Calculated properties

* Se5V2 (I4/mmm), at p = 3 GPa: DFT-PBEsol change in volume -6.368 %
* Al2MgO6Zr (R32): DFT-PBE hole mass (harmonic mean over directions) 0.866 m_e
* O7Sr2TaV (Cmcm): DFT (r2SCAN) largest spin moment on one atom 0.000 μB
* BaIn2O6Sn (P4/mmm): MACE-MPA-0 (machine-learned potential) formation energy -1.46 eV/atom
* Cr6LiO13Ti2 (R-3): PBE+U net magnetic moment 0.86 μB/atom
* NbO6Ti2 (C222): DFT-PBEsol volume 21.0 Å³/atom
* rock-salt TlCl (Fm-3m): PET-MAD-S 1.6 (machine-learned potential) volume 33.4 Å³/atom; vs experiment: TlCl (Pm-3m): volume = 29.68 Å³/atom (diffraction)
* lithium nickel phosphate (LiNiPO4) (R-3): DFT-PBE volume 11.3 Å³/atom; vs experiment: LiNiPO4 (Pnma): volume = 9.81 Å³/atom (diffraction)
* Ge3Ti5 (P63/mcm), uniaxially strained by +3% along [0001]: SevenNet-0 (machine-learned potential) volume 16.5 Å³/atom; vs experiment: unstrained Ge3Ti5 (P63/mcm): volume = 16.06 Å³/atom (diffraction)
* Cl4GePb (R-3m): WC volume 25.1 Å³/atom
* ordered W0.75Mo0.25Te2 (Pm), at p = 8 GPa: PBE+D3(BJ) lattice constant a 6.170 Å, lattice constant b 3.405 Å, lattice constant c 12.62 Å, density 10.45 g/cm³, mean distance to the nearest neighbour 2.701 Å, shortest distance from W to its first shell of neighbours 2.679 Å
* CaMg2PBi (P3m1): DFT-PBEsol (remark: doubtful) mean electron effective mass 0.36 m_e
* AsCd2Cl (R-3m): PET-OMat-S (machine-learned potential) lowest optical phonon at the zone centre (negative if imaginary) -51.22 cm⁻¹
* β-zinc pyrovanadate (C2/m): hybrid DFT (HSE06) calculated band gap 3.66 eV
* MoS3SeSn (P3m1), same cell size and shape as VSnS3Se: DFT (LDA) (remark: doubtful) density of states within about 0.2 eV of the Fermi level 0.192 states/eV per atom
* LaMoO6RbSr (F-43m): DFT-PBEsol (remark: doubtful) hole mass (harmonic mean over directions) 2.002 m_e